Hf3ZrO8 (Pmm2), Bi substituting for Hf (site 1 of 2), 1 in 6 by PBE → net spin magnetization integrated over the cell 0.983 Bohr magnetons, maximum local spin moment 0.158 Bohr magnetons
CuTa (No. 166), (10-10) surface plane, film 6.4 angstroms in thickness by SevenNet-0 (machine-learned potential) → surface energy 1.4 J/m²
stishovite (silicon(IV) oxide) (No. 136) by HSE06 → calculated bandgap 6.9 eV [observed: optical gap 8.75 eV (single crystal, 290 K, optical absorption threshold)]
S₃SeTaW (No. 12), two-dimensional (2D) nanosheet, 1L by PBE+D3(BJ) → ΔHf -0.8 eV atom⁻¹
GeHfO₈Zr₂ (No. 6) by PBEsol → unit cell dimension a 6.322 Å, unit-cell edge length b 3.927 Å, cell parameter along the c axis 9.362 Å
HfW (No. 65), (100) surface plane, film 8.3 angstroms in thickness by PBE → vacuum work function 3.6 eV
NbO₈Sc₂Ta (No. 71) by GW (G0W0@PBE) → calculated bandgap 3.7 eV
ZnCdGe2As4 (I-4) by r2SCAN → average volume per atom 24 Å^3/atom